{"compound": "rhombohedral CaIn2PbBr6", "space_group": "R3", "system": "+1.5% axial strain in the [0001] direction", "method": "r²SCAN", "lowest zone-center optical phonon frequency (negative if imaginary) [1/cm]": 32.06, "one-third of the trace of the high-frequency dielectric tensor": 3.969, "directionally averaged long-wavelength refractive index": 1.992, "linear birefringence (e-ray index minus o-ray index)": -0.032}
{"compound": "β-strontium cyanamide", "system": "+5.4% shear deformation between [11-20] and [0001]", "method": "MN12-SX", "calculated lowest direct bandgap [eV]": 4.476}
{"compound": "rhombohedral ZnInAsSe", "space_group": "R3m", "method": "PET-OMAD-S (machine-learned potential)", "remark": "without LO-TO splitting", "highest optical phonon frequency at Γ [1/cm]": 232}
{"compound": "monoclinic YLuGe2O7", "space_group": "C2", "method": "GGA-PBEsol", "remark": "doubtful: the cells may differ in a second way, such as a distortion that only some of them made, so their differences needn't come from the stated change", "highest Gamma-point phonon wavenumber of the calculated cell [1/cm]": 907.1}
{"compound": "trigonal Ba2H3Br", "space_group": "P-3m1", "experimental value": "volume = 21.56 Å³/atom (diffraction)", "method": "optPBE-vdW", "average volume per atom [Å³ per atom]": 22.1}
{"compound": "HfCuZn2", "space_group": "F-43m", "method": "optB86b-vdW", "average volume per atom [Å³ per atom]": 15.0}
{"compound": "trigonal Ta2CO", "space_group": "P-3m1", "method": "SevenNet-l3i5 (machine-learned potential)", "formation energy from the elements [eV per atom]": -0.78}
{"compound": "tetragonal RuCuAl", "space_group": "P4/nmm", "method": "MS-B86bl", "electronic DOS in a window of about ±0.2 eV centered on the Fermi energy [states/eV per atom]": 0.714}
{"compound": "hcp titanium", "method": "TM", "electronic DOS in a window of about ±0.2 eV centered on the Fermi energy [states/eV per atom]": 1.031, "average band velocity magnitude at E_F [10⁵ m/s]": 2.872}
{"compound": "monoclinic AsSBr", "space_group": "P2_1/m", "experimental value": "AsSBr (phase not stated): band gap = 2.5 eV (thermal gap from conductivity, conductivity versus temperature)", "method": "r2SCAN+D3(BJ)", "calculated band gap [eV]": 1.43}
{"compound": "tetragonal Ca4Pt2FeNiN2", "space_group": "I4/mmm", "system": "(001)-plane biaxial strain: -1.6%", "method": "r²SCAN", "electronic DOS in a window of about ±0.2 eV centered on the Fermi energy [states/eV per atom]": 0.353, "near-E_F spin polarization [%]": 34.71, "largest on-site spin moment [Bohr magnetons]": 2.474, "elastic strain energy [meV per atom]": 22.50, "half-trace of the in-plane stress tensor (compression negative) [GPa]": -2.231}
{"compound": "trigonal Ga2Al2AsBi3", "space_group": "P3m1", "method": "PET-OMat-S (machine-learned potential)", "incompressibility [GPa]": 39}